formula  symmetry  case  theory  remark  V/N [Å³/atom]  experimental value
La6InGa  #187  -  PBEsol  -  29.6  -
LaAu4Al3  #123  -  r²SCAN  -  20.1  -
Al2TeSe  #156  -  sX-LDA  -  26.9  -
MgLa4Ag2Zn  #166  -  PET-OMat-S (machine-learned potential)  -  28.5  -
MoZn2Cu  #139  -  PBEsol  -  13.6  -
CdHgZn2S4  #42  -  Stillinger-Weber (force field)  -  22.2  -
AlHf2NbO8  #119  ε_biax = -2.4% in the (001) plane  HSE06  -  11.6  -
Mg2Y6N  Fm-3m  -  PBEsol+D3(BJ)  -  24.7  -
tetragonal strontium titanium trioxide  -  ε_biax = +0.75% in the (110) plane  r²SCAN  -  12.1  unstrained SrTiO3 (I4/mcm): volume 11.84 Å³/atom (diffraction)
CoPt2Ni9  #164  ε_biax = +0.5% in the (0001) plane  PET-OMat-S (machine-learned potential)  -  11.8  -
In3N2As  #139  -  PBEsol  -  16.2  -
Cd8SeTe7  #25  -  PBEsol  doubtful: two programs disagree under PBEsol  33.1  -